Simulation summary

Task: estimate the DD-r2SCANH result for the niobium vanadium oxide NbVO$_5$ (space group #5).
Answer: calculated widest band gap in the vicinity of the Fermi level 3.803 eV and calculated energy gap between occupied and unoccupied states 3.803 eV

Q: What does r2SCAN+rVV10 give for Li on the Ge site (site 1 of 2) in Ge$_3$N$_4$ (space group #159) (1 out of 12)?
A: The calculated widest band gap in the vicinity of the Fermi level is 1.782 eV and the calculated energy gap between occupied and unoccupied states is 0.000 eV.

Task: estimate the GW (G₀W₀@r2SCAN) result for a neutral O-site vacancy (next to 2 H) in kieserite-type H$_2$NiSeO$_5$ (36 atoms/cell).
Answer: calculated widest band gap in the vicinity of the Fermi level 5.327 eV and calculated energy gap between occupied and unoccupied states 5.327 eV

Task: estimate the HSEsol result for Li on the In site (site 1 of 2) in gamma-InSe (12.5% Li-doped).
Answer: calculated widest band gap in the vicinity of the Fermi level 0.393 eV and calculated energy gap between occupied and unoccupied states 0.393 eV
Measurements on undoped InSe (rhombohedral, R3m) find a band gap of 1.32 eV (indirect).

Q: What does HSE06 give for Cu substituting for Ni in Ba3NiO4 (space group R-3c) (1 in 4) (remark: doubtful)?
A: The calculated widest band gap in the vicinity of the Fermi level is 2.074 eV.

Task: estimate the revM11 result for 21R-SiC (remark: doubtful: the result may have an error that comes from the set-up or the analysis).
Answer: calculated widest band gap in the vicinity of the Fermi level 11.95 eV and calculated energy gap between occupied and unoccupied states 11.95 eV
In experiments on it, the band gap is 2.86 eV (21R, 4.2 K, indirect, exciton gap (exciton binding energy not added)).

Task: estimate the HISS result for the scandium selenide Sc$_2$Se$_3$ (space group #163).
Answer: calculated widest band gap in the vicinity of the Fermi level 2.220 eV and calculated energy gap between occupied and unoccupied states 2.220 eV
Experimentally, Sc2Se3 (Fddd) has a band gap of 2.13 eV.

Task: estimate the HSE06 result for Se on the As site (site 5 of 6) in ordered GaP$_{0.25}$As$_{0.75}$ (space group #6) (1 out of 12).
Answer: calculated widest band gap in the vicinity of the Fermi level 1.293 eV and calculated energy gap between occupied and unoccupied states 0.000 eV
In experiments on GaP0.25As0.75 (alloy, F-43m), the band gap is 1.72 eV (film, photoluminescence).

Task: estimate the HSE06 result for Ba on the Cs site in cesium palladium mercury chloride Cs$_2$PdHgCl$_6$ (space group #139) (1 out of 6).
Answer: calculated widest band gap in the vicinity of the Fermi level 1.823 eV and calculated energy gap between occupied and unoccupied states 0.000 eV

Q: What does M06-HF give for Ga on the Al site in Hf-Au-Al compound HfAuAl (space group #216) (1 out of 16)?
A: The calculated widest band gap in the vicinity of the Fermi level is 5.237 eV and the calculated energy gap between occupied and unoccupied states is 5.237 eV.

Task: estimate the HSE06 result for a neutral Te-site vacancy (next to 3 Cd and 1 Hg) in Cd$_5$HgSe$_4$Te$_2$ (space group #8) (36 atoms/cell).
Answer: calculated widest band gap in the vicinity of the Fermi level 1.464 eV and calculated energy gap between occupied and unoccupied states 1.464 eV

Task: estimate the HSE06 result for Te on the Cu site in delafossite LaCuO$_2$ (space group #166) (12.5% Te-doped).
Answer: calculated widest band gap in the vicinity of the Fermi level 2.637 eV, calculated energy gap between occupied and unoccupied states 0.000 eV, net magnetic moment of the simulation cell (spin only) 1 μB and maximum local spin moment 0.434 μB